Computed values

At the r2SCAN meta-GGA level, Ni2TaZrP2 in Pmn2_1 shows a formation energy of -0.98 eV per atom. According to r2SCAN meta-GGA, YRbS2 in R-3m has a net magnetic moment of 0.00 μB per atom. At the GGA-PBE level, SnBaLi2S4 in I-42m shows a volume of 24.3 Å³ per atom. At the r2SCAN meta-GGA level, SrCr2S4 in Imma shows a net magnetic moment of 0.86 μB per atom. At the r2SCAN+rVV10 level, Y2Te3 in R-3m shows a volume of 34.6 Å³ per atom. At the GGA-PBE level, VTa4B5 in Cmcm (spin polarization neglected) shows a volume of 10.9 Å³ per atom. At the HSE06 hybrid DFT level, OsCaSb in Pnma shows a calculated band gap of 0.00 eV. According to DD-r2SCANH with spin-orbit coupling, BaCdN12 in I-42m has an excess of the least direct gap over the band gap by DD-r2SCANH of 0.00 eV. In the lab, BiSBr (Pnma) shows a density of 6.83 g/cm³ (298 K, X-ray). At the r2SCAN+D3 level, demicheleite-(Br) (BiSBr) in Pnma shows a density of 6.47 g/cm³ and an energy above competing phases of -36 meV/atom. At the HSE06 hybrid DFT level, ErLiO2 in I4/mcm (remark: 4f levels left out) shows a calculated band gap of 2.79 eV. At the GGA-PBE level, Sn3La5 in I4/mcm (spin polarization neglected) shows a volume of 32.7 Å³ per atom. In experiments on BaCO3 (Pnma), the volume is 15.19 Å³/atom (diffraction). At the r2SCAN meta-GGA level, BaCO3 in P63mc shows a volume of 15.1 Å³ per atom. At the r2SCAN+rVV10 level, FeBeCl4 in Cmcm shows a net magnetic moment of 0.00 μB per atom. According to r2SCAN meta-GGA, AgCsCl2 in Pa-3 has a density of 3.40 g/cm³ and a cohesive energy of 2.93 eV/atom. According to an optimally tuned hybrid (PBE-based), Ti2GeO6 in C2 has a tuned share of exact exchange at short range of 27.0 % and a spread of the Wannier function that it's tuned on of 1.59 Å². In the lab, BiCrO3 (C2/c) shows an ordered moment of 2.55 μB (for Cr, by neutron diffraction) and a saturation moment per atom of 0.01 μB (in a saturating field, approximate weak net moment of antiferromagnet, below 120 K). According to r2SCAN+U, BiCrO3 in C2/c has a largest atomic moment of 2.42 μB, a magnetisation of 0.00 T and a lead of parallel spins over the best other order of -25 meV per magnetic atom. At the GGA-PBE level, CeSi5 in Immm shows a density of 4.42 g/cm³, an energy above competing phases of 81 meV/atom, a cohesive energy of 4.77 eV/atom and a states at Fermi level of 0.63 per eV per atom. According to r2SCAN meta-GGA, Rb2CoFeS4 in C2 has a formation energy of -0.94 eV per atom. At the r2SCAN meta-GGA level, PtPdV6 in Pm-3 shows a net magnetic moment of 0.00 μB per atom. According to r2SCAN meta-GGA, Rh3La3Sb4 in I-43d has a formation energy of -1.01 eV per atom. Experiment gives AuCsO (I4/mmm) a volume of 26.54 Å³/atom (diffraction). According to GGA-PBE, AuCsO in I4/mmm has a volume of 28.3 Å³ per atom. At the r2SCAN meta-GGA level, Sn4Rh2GdLa in Amm2 shows a largest atomic moment of 7.16 μB, a magnetisation of 0.00 T, a size of the spin polarisation at Fermi level of 0.0 % and a lead of parallel spins over the best other order of -7 meV per magnetic atom. At the r2SCAN meta-GGA level, MoNiF6 in R-3 shows a density of 4.43 g/cm³, an energy above competing phases of -33 meV/atom and a cohesive energy of 4.48 eV/atom. At the LAK level, perovskite MnCaO3 in Pnma shows a calculated excess of the least direct gap over the band gap in LAK of 0.04 eV. At the r2SCAN meta-GGA level, VCo2Ga5 in P42/m shows an energy above competing phases of 108 meV/atom and a states at Fermi level of 0.57 per eV per atom. At the r2SCAN+rVV10 level, AgTl2I3 in R-3 shows a bulk modulus of 22 GPa. At the r2SCAN meta-GGA level, TaCuF8 in C2/m (spin polarization neglected) shows a volume of 12.7 Å³ per atom. According to GGA-PBE, cubic antiperovskite Li3HS has a calculated least direct gap of 4.55 eV. At the r2SCAN meta-GGA level, OsRuK2O6 in Fm-3m shows a volume of 11.7 Å³ per atom. According to r2SCAN meta-GGA, CrTlTe2 in P-3m1 has a formation energy of -0.45 eV per atom. Experimentally, In2ZnS4 (phase not stated) has a band gap of 2.2 eV. At the HSE06 hybrid DFT level, In2ZnS4 in I-42d shows a calculated band gap of 2.45 eV. At the HSE06 hybrid DFT level, LuZnAsO in P4/nmm shows a net magnetic moment of 0.00 μB per atom.